Q: What does GGA-PBE give for Ga3NP2 [P3m1]?
A: The volume is 17.8 Å^3/atom.

Task: estimate the PBE+D4 result for cinnabar (mercury sulfide) [No. 154].
Answer: volume 23.8 Å^3/atom
Measurements on it find a volume of 23.55 Å³/atom (diffraction).

Task: estimate the GGA-PBEsol result for rhombohedral Cr1 Hf2 N5 Nb2 [No. 160] (-1.5% equibiaxial strain in (0001)).
Answer: volume 10.2 Å^3/atom

Task: estimate the PET-OMat-S (machine-learned potential) result for orthorhombic Cu2 S4 Sn1 Tl2 [No. 72] (-1.2% equibiaxial strain in (100)).
Answer: volume 23.3 Å^3/atom
In the lab, unstrained Cu2 S4 Sn1 Tl2 (Ibam) shows a volume of 22.58 Å³/atom (175 K, diffraction).

Task: estimate the vdW-DF-C09 result for monoclinic As3 Ga7 In1 P5 [No. 8].
Answer: volume 22.3 Å^3/atom

Q: What does Tersoff (force field) give for tetragonal ordered Ge0.75Si0.25 [No. 115] (-0.75% uniaxial strain parallel to [100])?
A: The volume is 21.8 Å^3/atom.

Q: What does rev-vdW-DF2 give for PbCdS2 [Cm]?
A: The volume is 23.8 Å^3/atom.

Task: estimate the WC result for gamma′-trinickel aluminide.
Answer: volume 10.9 Å^3/atom

Q: What does GFN1-xTB (tight binding) give for cubic N8 Pb1 Si5 [No. 216]?
A: The volume is 9.9 Å^3/atom.

Task: estimate the MACE-MPA-0 (machine-learned potential) result for HfWMo2N4 [P3m1] (at 5 GPa).
Answer: volume 10.4 Å^3/atom

Q: What does PET-MAD-S 1.6+D3(BJ) (machine-learned potential) give for cristobalite-type boron arsenate?
A: The volume is 11.3 Å^3/atom.
When it is measured, the volume is 11.26 Å³/atom (diffraction).

Q: What does LDA give for rhombohedral CdCl2 (cadmium chloride) [No. 166] (-1% uniaxial strain parallel to [11-20])?
A: The volume is 22.9 Å^3/atom.
In experiments on unstrained CdCl2 (R-3m), the volume is 24.94 Å³/atom (diffraction).

Task: estimate the PET-OMAD-S (machine-learned potential) result for B2 CoGa [No. 221] (-1.2% uniaxial strain parallel to [110]).
Answer: volume 11.4 Å^3/atom
In experiments on unstrained CoGa (Pm-3m), the volume is 11.92 Å³/atom (diffraction).

Q: What does GGA-PBE give for Pb4S3Te [P-1]?
A: The volume is 29.0 Å^3/atom.

Task: estimate the GGA-PBEsol result for ZrTiO4 [Cmmm] (+1% biaxial strain in the (001) plane).
Answer: volume 11.7 Å^3/atom

Task: estimate the PET-OMAD-S (machine-learned potential) result for monoclinic Al1 B1 N1 P1 [No. 8].
Answer: volume 11.7 Å^3/atom

Q: What does PET-MAD-S 1.6 (machine-learned potential) give for orthorhombic V1 W1 Zr1 [No. 74] (-0.5% equibiaxial strain in (001))?
A: The volume is 17.5 Å^3/atom.

Q: What does PBEsol+U give for monoclinic Al1 F5 Ni1 [No. 12] (-1.6% equibiaxial strain in (001))?
A: The volume is 11.1 Å^3/atom.

Q: What does GGA-PBEsol give for orthorhombic Ag1 Cu1 Ni1 Pt1 [No. 47]?
A: The volume is 13.3 Å^3/atom.

Task: estimate the PET-OMAD-S (machine-learned potential) result for tetragonal ScNbO4 (scandium niobate) [No. 115] (at p = 10 GPa).
Answer: volume 9.9 Å^3/atom

Q: What does GGA-PBE give for monoclinic O5 Ta1 V1 [No. 12]?
A: The volume is 13.2 Å^3/atom.
Experiment gives O5 Ta1 V1 (Pnma) a volume of 16.19 Å³/atom (diffraction).

Q: What does GGA-PBEsol give for GeTiO4 [P312] (+0.5% biaxial strain in the (0001) plane)?
A: The volume is 21.6 Å^3/atom.

Task: estimate the GGA-PBEsol result for rhombohedral Co7 Mo3 Ti3 [No. 160] (-0.75% equibiaxial strain in (11-20)).
Answer: volume 12.2 Å^3/atom

Q: What does GGA-PBE give for orthorhombic Cu1 Mn2 Si4 [No. 63]?
A: The volume is 12.0 Å^3/atom.

Task: estimate the PBE+D3(BJ) result for rhombohedral As1 Cl1 La1 Rb1 [No. 160] (+1% equibiaxial strain in (0001)).
Answer: volume 33.8 Å^3/atom

Task: estimate the PET-OMAD-S (machine-learned potential) result for delafossite-type copper tantalum nitride (-1.6% equibiaxial strain in (10-10)).
Answer: volume 11.9 Å^3/atom
In experiments on unstrained CuTaN2 (R-3m), the volume is 12.38 Å³/atom (293 K, diffraction).

Q: What does GGA-PBEsol give for hexagonal Co5 Ge3 Ni2 Si1 [No. 187] (at p = 6 GPa)?
A: The volume is 11.3 Å^3/atom.

Q: What does SevenNet-0 (machine-learned potential) give for orthorhombic ordered Ga0.8Al0.2As [No. 44]?
A: The volume is 23.7 Å^3/atom.

Task: estimate the GGA-PBE result for hexagonal Cd1 In1 [No. 187].
Answer: volume 25.7 Å^3/atom

Task: estimate the PBE+U result for Co2MnFe3O8 [R-3m].
Answer: volume 11.1 Å^3/atom

Task: estimate the GGA-PBEsol result for rhombohedral Fe1 Mn2 Te3 [No. 167] (at p = 8 GPa) (remark: doubtful).
Answer: volume 16.4 Å^3/atom

Q: What does GGA-PBEsol give for orthorhombic ordered Ge0.25Si0.75O2 [No. 71]?
A: The volume is 8.2 Å^3/atom.